First-principles data

At the LAK level, WMo2CrN4 [P-3m1] shows a V/N of 10 Å³ per atom.

According to GGA-PBEsol, Co2Ni3Si10 [Immm] (-1% equibiaxial strain in (001)) has a V/N of 13 Å³ per atom.

At the GGA-PBE level, FeRuCo3Ni3 [P-4m2] (uniaxially strained by -1% along [100]) shows a V/N of 11 Å³ per atom.

At the GGA-PBEsol level, Th2BiN2 [I4/mmm] (at 2 gigapascals) shows a V/N of 22 Å³ per atom. Measurements on Th2BiN2 (I4/mmm) at ambient pressure find a volume of 22.62 Å³/atom (diffraction).

According to SevenNet-l3i5 (machine-learned potential), Mg6CdZnO8 [P4/mmm] (+1% uniaxial strain along [001]) has a V/N of 10 Å³ per atom.

At the GGA-PBEsol level, YBiSbO4Br [I4/mmm] (+1.5% biaxial strain in the (001) plane) shows a V/N of 17 Å³ per atom.

At the GGA-PBE level, Si2GeSn [Cm] (+1% biaxial strain in the (001) plane) shows a V/N of 26 Å³ per atom.

According to GGA-PBE, YVCoCu [Amm2] has a V/N of 17 Å³ per atom.